First-principles data

HSE06+D3 gives AlGa7Te3Se5 [P3m1] an atomic volume of 27.2 Å³/atom.

BEEF-vdW gives Co2FeSi [P42/mmc] an atomic volume of 11.1 Å³/atom.

EAM (force field) gives Ag4Au3 [Immm] (+1.5% uniaxial strain parallel to [100]) an atomic volume of 16.8 Å³/atom.

SevenNet-l3i5 (machine-learned potential) gives BiLuO4 [P2/c] (remark: doubtful) an atomic volume of 12.9 Å³/atom.

SevenNet-l3i5 (machine-learned potential) gives CrNbCN [P4/mmm] (+1.6% biaxial strain in the (001) plane) an atomic volume of 10.4 Å³/atom.

rVV10 predicts that C4H21NO6 [P21/m] (P = 0.5 GPa) (remark: doubtful: two programs disagree under rVV10) has an atomic volume of 7.5 Å³/atom. When C4H21NO6 (P21/m) at ambient pressure is measured, the volume is 8.33 Å³/atom (150 K, diffraction).

PET-MAD-S 1.6 (machine-learned potential) gives ZnCu2SiTe4 [Fmm2] an atomic volume of 26.7 Å³/atom.

LDA gives Ag2LiCl3 [Cmcm] an atomic volume of 18.4 Å³/atom.

PBEsol gives barium tetragermanate (BaGe4O9) [P321] ((11-20) plane strained biaxially by -1.6%) (remark: doubtful: the cell isn't fully relaxed) an atomic volume of 13.0 Å³/atom. Experimentally, unstrained BaGe4O9 (P3) has a volume of 13.17 Å³/atom (diffraction).

r2SCAN gives CrLi2RbO4 [I-42m] (ferromagnetic (110) planes stacked antiferromagnetically) an atomic volume of 13.2 Å³/atom.

vdW-DF2 gives IrNaRbF6 [P312] an atomic volume of 19.1 Å³/atom.

r²SCAN+D3(BJ) predicts that AlGa7Se5S3 [P3m1] has an atomic volume of 23.4 Å³/atom.